When a neutral missing Al atom (VAl) in AlZnCuCa (R3m, no. 160) (supercell size: 32 atoms) is calculated with r2SCAN meta-GGA, the N(E) within ~0.4 eV of EF is 0.416 states/eV per atom. We ran PBEsol+DMFT on Au substituting for Co (site 1 of 5) in Fe3Co5 (P3m1) (20% Au) and found that its maximum long-time d-shell magnetic moment in the paramagnetic phase is 2.229 Bohr magnetons and its largest instantaneous d-electron local moment is 2.604 Bohr magnetons. We ran HSE06 hybrid DFT on a (11-20)-oriented surface of GaAgMgBa (R3m, no. 160) (7.0 Å thick layer) and found that its theoretical energy band gap is 0.0 eV. When a Pb-for-Sn substitution (PbSn) (site 5 of 5) in Sn5Ge8C (Cm, no. 8) (1 out of 15) is calculated with PET-OMAD-S (machine-learned potential), the substitutional energy is 0.6 eV. We ran PET-OMat-S (machine-learned potential) on a Mn-for-Cu substitution (MnCu) in L10 CuAu (P4/mmm, no. 123) (1 out of 16) and found that its substitutional energy is 0.0 eV. We ran r2SCAN meta-GGA on a (010)-oriented surface of Pt3Mn2Ti (Cmmm, no. 65) (11.8 Å thick layer) (remark: not the ground state; doubtful) and found that its N(E) within ~0.2 eV of EF is 0.568 states/eV per atom, its spin polarization near EF is -35.90 % and its highest spin magnetic moment among all atomic sites is 4.493 Bohr magnetons. We ran DFT (PBEsol) on TaTiO4 (P21/c, no. 14) (remark: without LO-TO splitting) and found that its top zone-centre optical mode is 732 cm-1. We ran r2SCAN meta-GGA on a (110)-oriented surface of AlAu (I4/mcm, no. 140) (12.3 Å thick layer) and found that its mean nearest-neighbor separation is 2.533 Å, its film thickness (nucleus to nucleus) is 10.35 Å and its minimum nearest-neighbour distance is 2.486 Å. When a neutral missing Te atom (Va_Te) (next to 1 Pt and 2 V) in a sheet of V2PtTe6 (supercell size: 27 atoms) is calculated with MS-B86bl (remark: doubtful), the total magnetic moment per cell is 9.595 Bohr magnetons. When SrRh2Bi2 (P21/m) is calculated with r2SCAN meta-GGA, the heat of formation is -0.5 eV/atom. We ran MACE-MPA-0 (machine-learned potential) on a neutral Cu-on-Se antisite defect (CuSe) (next to 2 Cu and 2 Pd) in Cu2PdSe4 (Imma, no. 74) (28-atom cell, μi = μi(pure element)) and found that its formation energy is 1.4 eV. We ran DFT (PBEsol) on the (110) surface of MgPtPdAl (F-43m) (4.4 Å film) and found that its WF is 4.2 eV. When AgCaSb (Pnma, no. 62) is calculated with HSE06 hybrid DFT, the average volume per atom is 25 Å³/atom. Experimentally, AgCaSb (Pnma) has a volume of 24.75 Å³/atom (diffraction). When Y2CI2 (R-3m, no. 166) is calculated with rVV10, the B0 is 40 GPa. We ran HSEsol on Hf2B3 (Cmcm, no. 63) and found that its N(E) within ~0.2 eV of EF is 0.182 states/eV per atom. We ran DFT (PBEsol) on Pd substituting for Rh (next to 5 Rh and 7 Ru) in Ru5Rh7 (P2/m) (1 in 14) and found that its N(E) within ~0.4 eV of EF is 1.054 states/eV per atom. We ran mBEEF on Cu3TiHf (P4/nmm, no. 129) and found that its N(E) within ~0.2 eV of EF is 0.479 states/eV per atom. We ran r2SCAN+D3(BJ)-ATM on a (100)-oriented surface of CrB-type scandium monosilicide (Cmcm, no. 63) (7.9 Å thick layer) and found that its WF is 4.0 eV. We ran PBEsol+DMFT on InAu2Ti3 (P4/mmm, no. 123) and found that its maximum long-time d-shell magnetic moment in the paramagnetic phase is 0.465 Bohr magnetons and its largest instantaneous d-electron local moment is 1.716 Bohr magnetons. We ran r2SCAN meta-GGA on RbCl2F (P4/mmm, no. 123) and found that its average electron effective mass is 0.55 m0. When LiOsF6 (R-3) is calculated with r2SCAN+rVV10 (remark: doubtful: it relaxed to a cell whose proportions differ from the given one's by over 8%), the magnetization M is 0.4 μB per atom. We ran r2SCAN+D3(BJ)-ATM+SOC on a neutral missing Hf atom (VHf) in AgNbHf2 (P4/mmm, no. 123) (32-atom cell, μi = μi(pure element)) (remark: doubtful: it includes the strain energy of another functional's geometry) and found that its formation energy is 2.8 eV. We ran DFT-LDA on a (001)-oriented slab of InTi3 (~10 Å slab cut parallel to {10-10} of the hexagonal parent structure, with Al occupying the outermost In sites) and found that its N(E) within ~0.2 eV of EF is 1.187 states/eV per atom. When As substituting for Ge in Mg2Cu3Ge (R-3m) (1 in 4) is calculated with PET-MAD-S 1.6 (machine-learned potential), the substitutional energy is 0.1 eV. When NiAuSn2 (Pmmn) is calculated with DFT (PBEsol), the N(E) within ~0.2 eV of EF is 0.421 states/eV per atom, the Voigt–Reuss–Hill shear modulus is 25.67 GPa, the modulus of elasticity (Hill average) is 70.86 GPa, the Poisson's ratio (Voigt–Reuss–Hill average) is 0.381, the longitudinal wave velocity of the polycrystalline aggregate is 3.569 km/s and the polycrystalline shear wave velocity is 1.567 km/s. When RhCo2Fe5 (I4/mmm, no. 139) is calculated with DFT-LDA, the B0 is 236 GPa. When a (110)-oriented surface of orthorhombic dicobalt silicide (5.8 Å thick layer) is calculated with DFT (PBEsol), the WF is 4.9 eV. We ran CHGNet 0.3.0 (machine-learned potential) on a (110)-oriented surface of Al5Co4Mn (P4/mmm, no. 123) (8.0 Å thick layer) and found that its surface energy per unit area is 1.2 J/m^2. We ran DFT (PBEsol) on a (100)-oriented surface of MgLiBN2 (I-4m2, no. 119) (15.1 Å thick layer) and found that its surface energy per unit area is 0.7 J/m^2. When a neutral missing Pt atom (VPt) (12-fold site) in CuPt3Sc2Si4 (P-4m2, no. 115) (40-atom cell, μi = μi(pure element)) is calculated with MACE-MPA-0 (machine-learned potential), the formation energy is 2.6 eV. When an Au-for-Pt substitution (AuPt) (next to 4 Al, 4 Ni and 4 Pt) in Al2Ni3Pt4 (C2/m, no. 12) (1 out of 16) is calculated with HSE06 hybrid DFT, the substitutional energy is 0.9 eV. When InPd2Ti2 (P4/mbm, no. 127) is calculated with r2SCAN meta-GGA, the a is 7.328 Å, the cell length c is 3.156 Å, the density is 8.297 g/cm^3, the mean nearest-neighbor separation is 2.678 Å and the minimum nearest-neighbour distance is 2.629 Å.